Computed values

DFT (r2SCAN) predicts that SrPtCuAs2 in No. 129 has a magnitude of the Cu quadrupole coupling constant of 0.479 MHz and a highest pure quadrupole resonance frequency of copper of 0.240 MHz.
r2SCAN+U gives monoclinic ilvaite CaFe3Si2O8(OH) a magnitude of the H quadrupole coupling constant of 0.217 MHz and a highest pure quadrupole resonance frequency of hydrogen of 0.163 MHz.
DFT (r2SCAN) predicts that La3AlVS7 in P63 has a magnitude of the Al quadrupole coupling constant of 1.10 MHz, a highest pure quadrupole resonance frequency of aluminum of 0.331 MHz, an electric field gradient V_zz at V of -0.62 ×10²¹ V/m², a η of the EFG at V of 0.00, a magnitude of the V quadrupole coupling constant of 0.780 MHz and a highest pure quadrupole resonance frequency of vanadium of 0.167 MHz.
r2SCAN+U predicts that BaLa2CuO5 in I4cm has a magnitude of the La quadrupole coupling constant of 42.2 MHz, a highest pure quadrupole resonance frequency of lanthanum of 8.98 MHz, an electric field gradient V_zz at Cu of -20.5 ×10²¹ V/m², a η of the EFG at Cu of 0.51, a magnitude of the Cu quadrupole coupling constant of 109 MHz and a highest pure quadrupole resonance frequency of copper of 56.7 MHz.
r2SCAN+rVV10 predicts that α-NaOH in No. 63 has a magnitude of the O quadrupole coupling constant of 8.99 MHz, a highest pure quadrupole resonance frequency of oxygen of 2.70 MHz, an electric field gradient V_zz at H of 4.63 ×10²¹ V/m², a η of the EFG at H of 0.01, a magnitude of the H quadrupole coupling constant of 0.320 MHz and a highest pure quadrupole resonance frequency of hydrogen of 0.241 MHz.
DFT (r2SCAN) predicts that LaAsS3 in No. 33 has a magnitude of the As quadrupole coupling constant of 92.0 MHz and a highest pure quadrupole resonance frequency of arsenic of 46.5 MHz.
DFT (r2SCAN) gives CaUSbO2 in I4mm a magnitude of the Sb quadrupole coupling constant of 404 MHz, a highest pure quadrupole resonance frequency of antimony of 121 MHz, an electric field gradient V_zz at O of -1.54 ×10²¹ V/m², a η of the EFG at O of 0.24, a magnitude of the O quadrupole coupling constant of 0.955 MHz and a highest pure quadrupole resonance frequency of oxygen of 0.283 MHz.
r2SCAN+rVV10 predicts that BaSrAuAl in No. 160 has a magnitude of the Sr quadrupole coupling constant of 5.84 MHz, a highest pure quadrupole resonance frequency of strontium of 0.973 MHz, an electric field gradient V_zz at Al of 2.06 ×10²¹ V/m², a η of the EFG at Al of 0.00, a magnitude of the Al quadrupole coupling constant of 7.32 MHz and a highest pure quadrupole resonance frequency of aluminum of 2.20 MHz.
DFT (r2SCAN) predicts that HfTiCu2Si4 in No. 99 has a magnitude of the Ti quadrupole coupling constant of 8.16 MHz, a highest pure quadrupole resonance frequency of titanium of 1.75 MHz, an electric field gradient V_zz at Cu of -1.09 ×10²¹ V/m², a η of the EFG at Cu of 0.48, a magnitude of the Cu quadrupole coupling constant of 5.82 MHz and a highest pure quadrupole resonance frequency of copper of 3.02 MHz.
DFT (r2SCAN) gives NaClO3 in P213 a magnitude of the Cl quadrupole coupling constant of 58.5 MHz, a highest pure quadrupole resonance frequency of chlorine of 29.3 MHz, an electric field gradient V_zz at O of 18.8 ×10²¹ V/m², a η of the EFG at O of 0.04, a magnitude of the O quadrupole coupling constant of 11.7 MHz and a highest pure quadrupole resonance frequency of oxygen of 3.50 MHz. In experiments on it, the quadrupole coupling is 61.7 MHz (for Cl, for ³⁵Cl, extrapolated to 0 K, by nuclear quadrupole resonance).
r2SCAN+rVV10 predicts that C6H34B20N2O2 in No. 2 has a magnitude of the N quadrupole coupling constant of 0.670 MHz and a highest pure quadrupole resonance frequency of nitrogen of 0.637 MHz.
DFT (r2SCAN) predicts that ScCo4Sn6 in I-42m has a magnitude of the Co quadrupole coupling constant of 17.9 MHz and a highest pure quadrupole resonance frequency of cobalt of 3.83 MHz.
DFT (r2SCAN) gives La2Sc4Ge3O2 in I4/mmm a magnitude of the Sc quadrupole coupling constant of 15.3 MHz, a highest pure quadrupole resonance frequency of scandium of 3.25 MHz, an electric field gradient V_zz at O of -0.67 ×10²¹ V/m², a η of the EFG at O of 0.00, a magnitude of the O quadrupole coupling constant of 0.416 MHz and a highest pure quadrupole resonance frequency of oxygen of 0.125 MHz.
r2SCAN+rVV10 predicts that Ca4BiAsN in No. 107 has a magnitude of the As quadrupole coupling constant of 2.98 MHz, a highest pure quadrupole resonance frequency of arsenic of 1.49 MHz, an electric field gradient V_zz at N of 1.60 ×10²¹ V/m², a η of the EFG at N of 0.00, a magnitude of the N quadrupole coupling constant of 0.790 MHz and a highest pure quadrupole resonance frequency of nitrogen of 0.593 MHz.
r2SCAN+rVV10 gives CsLuCuTe3 in No. 11 a magnitude of the Lu quadrupole coupling constant of 443 MHz, a highest pure quadrupole resonance frequency of lutetium of 92.7 MHz, an electric field gradient V_zz at Cu of 2.98 ×10²¹ V/m², a η of the EFG at Cu of 0.95, a magnitude of the Cu quadrupole coupling constant of 15.8 MHz and a highest pure quadrupole resonance frequency of copper of 9.03 MHz.
DFT (r2SCAN) predicts that Sc3Ru3GeSi2 in No. 189 has a magnitude of the Ru quadrupole coupling constant of 104 MHz, a highest pure quadrupole resonance frequency of ruthenium of 30.1 MHz, an electric field gradient V_zz at Ge of -0.22 ×10²¹ V/m², a η of the EFG at Ge of 0.00, a magnitude of the Ge quadrupole coupling constant of 1.03 MHz and a highest pure quadrupole resonance frequency of germanium of 0.172 MHz.